## monoclinic Na2Pu2O7 (C2/m)
DFT (r2SCAN) results
atomic volume: 14.2 Å³ per atom

## hexagonal ZrBeSi (P63/mmc)
DFT (r2SCAN) results
atomic volume: 14.5 Å³ per atom

## tetragonal Ca3InGa2 (P4/mmm)
DFT (r2SCAN) results
atomic volume: 25.6 Å³ per atom

## tetragonal Cs2RuCl4F2 (I4/mmm)
r2SCAN+rVV10 results
atomic volume: 27.1 Å³ per atom

## orthorhombic Ag6Au5Bi (Cmmm)
DFT (r2SCAN) results
atomic volume: 18.4 Å³ per atom

## tetragonal SrVO3 (I4/mcm)
r2SCAN+U results
atomic volume: 11.5 Å³ per atom
experiment: SrVO3 (Pm-3m): volume 11.33 Å³/atom (diffraction)

## monoclinic RbCr2HfO8 (C2/m)
r2SCAN+U results
atomic volume: 17.5 Å³ per atom

## tetragonal RbLiMnSe2 (I-4m2)
r2SCAN+rVV10 results
atomic volume: 24.7 Å³ per atom

## Ni2CoGe (P4/mmm)
DFT (r2SCAN) results
atomic volume: 11.3 Å³ per atom

## orthorhombic Zr4C2Sb (Cmcm)
DFT (r2SCAN) results
atomic volume: 17.3 Å³ per atom

## hexagonal Hf4AlC2P (P-6m2)
DFT (r2SCAN) results
atomic volume: 15.9 Å³ per atom

## La3Sc2Zn3 (Immm)
DFT (r2SCAN) results
atomic volume: 25.9 Å³ per atom

## rhombohedral YNi4ZnAl2 (R-3m)
DFT (r2SCAN) results
atomic volume: 14.2 Å³ per atom

## monoclinic C4HCl2NO2 (P21/c)
r2SCAN+rVV10 results
atomic volume: 13.9 Å³ per atom
experiment: volume 14.92 Å³/atom (298 K, diffraction)

## hexagonal Hf3Fe2In3 (P-62m)
DFT (r2SCAN) results
atomic volume: 19.0 Å³ per atom

## monoclinic RbTl2SeF (P21/m)
r2SCAN+rVV10 results
atomic volume: 29.3 Å³ per atom

## CaPdSb2 (Cmcm)
r2SCAN+rVV10 results
atomic volume: 25.1 Å³ per atom

## tetragonal HfPd4In3 (I4/mmm)
DFT (r2SCAN) results
atomic volume: 17.5 Å³ per atom

## orthorhombic MgAg3ZnAl (Cmcm)
DFT (r2SCAN) results
atomic volume: 16.6 Å³ per atom

## hexagonal Mg3In3Sn (P63/m)
DFT (r2SCAN) results
atomic volume: 24.2 Å³ per atom

## monoclinic PbMnPuO5 (C2/c)
r2SCAN+U results
atomic volume: 16.0 Å³ per atom

## rhombohedral Hf3Ru4In (R-3m)
DFT (r2SCAN) results
atomic volume: 16.7 Å³ per atom

## triclinic C18H9Cl2N3O3 (P-1)
r2SCAN+rVV10 results
atomic volume: 11.1 Å³ per atom

## tetragonal Pd2AuZn4 (I4/mmm)
DFT (r2SCAN) results
atomic volume: 15.8 Å³ per atom